{"formula": "Na2Li4PSb", "sg": "Pmm2", "xc": "DFT-r2SCAN", "theoretical minimum vertical band gap [eV]": 0.956}
{"formula": "TiIr7", "sg": "Fm-3m", "case": "+1% biaxial strain in the (001) plane", "xc": "DFT-r2SCAN", "ρ [g cm⁻³]": 20.09, "average nearest-neighbor distance [Å]": 2.722, "minimum first-shell coordination distance d_min of Ir [Å]": 2.722, "longest Ir–neighbour distance in the first coordination sphere [Å]": 2.747, "lattice strain perpendicular to the (001) planes [%]": -0.809}
{"formula": "trigonal La2CF2", "sg": "P-3m1, #164", "xc": "HISS+SOC", "theoretical band gap E_g [eV]": 1.73}
{"formula": "tetragonal Al2GaInP4", "sg": "P-4m2, #115", "xc": "DFT-HSE06", "theoretical band gap E_g [eV]": 2.27}
{"formula": "PtAu2Zn", "sg": "I-4m2", "xc": "WC", "remark": "doubtful: it includes the strain energy of another functional's geometry", "E_form [eV atom⁻¹]": -0.19}
{"formula": "BaCa3S4", "sg": "Cmmm", "xc": "RPA@r²SCAN", "E_form [eV atom⁻¹]": -2.46}
{"formula": "B20 RuGe", "xc": "PET-OMat-S (machine-learned potential)", "cell volume per atom [Å3/atom]": 14.6}
{"formula": "monoclinic Nb2PbSrO8", "sg": "C2/m, #12", "xc": "SevenNet-0 (machine-learned potential)", "remark": "without LO-TO splitting", "maximum zone-center phonon frequency (no LO-TO splitting) [cm^-1]": 884}
{"formula": "hexagonal SnInSc4C2", "sg": "P-6m2, #187", "xc": "DFT-r2SCAN", "ρ [g cm⁻³]": 4.938, "average nearest-neighbor distance [Å]": 2.514, "cell length a [Å]": 3.362, "c [Å]": 15.03, "average Sn-site bond length (12 nearest neighbors) [Å]": 3.270}
{"formula": "SrO", "sg": "Pm-3m", "xc": "AFQMC", "cell volume per atom [Å3/atom]": 14.8, "observed": "SrO (Fm-3m): volume 17.18 Å³/atom (diffraction)"}
{"formula": "rhombohedral RbBrCl2", "sg": "R-3m, #166", "xc": "WC", "average electron effective mass [m_0]": 0.99}
{"formula": "Mg2Zn3Se5", "sg": "I-4m2", "xc": "PET-OMAD-S (machine-learned potential)", "bulk modulus [GPa]": 55}
{"formula": "rock-salt ZnO", "sg": "Fm-3m", "case": "-1% uniaxial strain along [111]", "xc": "DFT-PBEsol", "static relative permittivity": 25.0, "observed": "unstrained ZnO (P63mc): static permittivity 8.2 (infrared value, clamped)"}
{"formula": "L12 FeCu3", "sg": "Pm-3m", "xc": "HSE12", "remark": "not the ground state; without LO-TO splitting", "maximum zone-center phonon frequency (no LO-TO splitting) [cm^-1]": 240}
{"formula": "orthorhombic In2CrSbO8", "sg": "Cmmm, #65", "xc": "PBEsol+DMFT", "maximum long-time d-shell magnetic moment in the paramagnetic phase [μB]": 1.128, "max. instantaneous d moment [μB]": 1.867}
{"formula": "tetragonal Ga6AuLa", "sg": "P4/mmm, #123", "xc": "HSE12s", "density of states N(E) averaged over approximately E_F ± 0.2 eV [states/eV per atom]": 0.188}
{"formula": "rock-salt barium telluride", "case": "(110) biaxial strain, ε = +3%", "xc": "PET-OMat-S (machine-learned potential)", "cell volume per atom [Å3/atom]": 46.3, "observed": "unstrained BaTe (Fm-3m): volume 42.62 Å³/atom (diffraction)"}
{"formula": "orthorhombic CdMgSSe", "sg": "Pmm2, #25", "case": "pressurized to 1 GPa", "xc": "DFT-PBEsol", "theoretical minimum vertical band gap [eV]": 1.632}
{"formula": "cubic Co3Mn", "sg": "Pm-3m, #221", "xc": "DFT-PBEsol", "cell volume per atom [Å3/atom]": 10.1}
{"formula": "cubic Ni5Ta", "sg": "F-43m, #216", "xc": "WC", "theoretical band gap E_g [eV]": 0.00}
{"formula": "trigonal Si3C", "sg": "P-3m1, #164", "case": "+3% uniaxial deformation along [11-20], cell otherwise fixed", "xc": "DFT-PBEsol", "softest optical mode frequency at q = 0 (negative if unstable) [cm^-1]": 89.13}
{"formula": "SrCdSn2O6", "sg": "R3", "xc": "WC", "remark": "doubtful: it includes the strain energy of another functional's geometry", "E_form [eV atom⁻¹]": -1.99}
{"formula": "trigonal Hg2CdMgS4", "sg": "P3m1, #156", "xc": "DFT-PBEsol", "Debye temperature Θ_D from the average sound velocity [K]": 197.0}
{"formula": "tetragonal Zn3Mg2Ca", "sg": "P4/mmm, #123", "xc": "optPBE-vdW", "theoretical band gap E_g [eV]": 0.00}